First-principles data

Formula, Space group, experimental value, Method, Volume [Å³/atom]
Cs₆Te₂Se, #71, -, r2SCAN+rVV10, 54.6
CrCoIr₂, #59, -, r²SCAN, 13.0
BaCuV₂O₇, #62, volume = 14.17 Å³/atom (diffraction), r²SCAN, 14.1
RbCoTaS₃, #11, -, r²SCAN, 21.4
NaGdCoWO₆, #4, -, r2SCAN+U, 11.7
LiHf(CO₃)(PO₄), #31, -, r²SCAN, 16.6
C₉H₆INO, #14, -, r2SCAN+rVV10, 11.3
BaCoAs₂, #42, -, r²SCAN, 23.3
SrZnIn6, P4/mmm, -, r²SCAN, 27.1
Cs₃Mg₂SnCl₉, #164, -, r2SCAN+rVV10, 28.1
Hf5Mn4In, P4/mmm, -, r²SCAN, 17.8
Zr₃In₃Al₂, #189, -, r²SCAN, 21.0